{"compound": "PbMgSSe", "space_group": "R3m", "system": "at 6 GPa", "method": "DFT-PBE", "mean atomic volume [Å³/atom]": 25}
{"compound": "In3GaSbAs3", "space_group": "Pm", "method": "SCAN", "mean atomic volume [Å³/atom]": 28}
{"compound": "tetragonal TaNbRu2", "space_group": "#99", "system": "at 4 GPa", "method": "DFT (r2SCAN)", "mean atomic volume [Å³/atom]": 16}
{"compound": "cubic CsPbCl3", "space_group": "#221", "method": "DFT (r2SCAN)", "mean atomic volume [Å³/atom]": 36, "measured": "volume 35.22 Å³/atom (diffraction)"}
{"compound": "cubic PbTiO3", "system": "input space group Pmmm, No. 47", "method": "AM05", "mean atomic volume [Å³/atom]": 12, "measured": "PbTiO3 (P4mm): volume 12.63 Å³/atom (diffraction)"}
{"compound": "hexagonal V2MnGeP", "space_group": "#194", "method": "DFT-PBE", "mean atomic volume [Å³/atom]": 14}
{"compound": "trigonal MgZn2O3", "space_group": "#156", "method": "rSCAN", "mean atomic volume [Å³/atom]": 12}
{"compound": "trigonal HfZrSSe3", "space_group": "#156", "system": "+1.5% isotropic strain within the (0001) plane", "method": "PBE+D3(BJ)", "mean atomic volume [Å³/atom]": 24}
{"compound": "monoclinic Zr3TiO6Te2", "space_group": "#6", "method": "DFT (r2SCAN)", "mean atomic volume [Å³/atom]": 17}
{"compound": "rhombohedral MoV4C5", "space_group": "#166", "system": "at 8 GPa", "method": "DFT (LDA)", "mean atomic volume [Å³/atom]": 9}
{"compound": "rhombohedral Ti4Pt3NiGe4", "space_group": "#160", "system": "-1.5% isotropic strain within the (0001) plane", "method": "PET-OMat-S (machine-learned potential)", "mean atomic volume [Å³/atom]": 17}
{"compound": "ZrTa4C5", "space_group": "R-3m", "system": "+2.4% uniaxial strain along [0001]", "method": "DFT (r2SCAN)", "mean atomic volume [Å³/atom]": 12}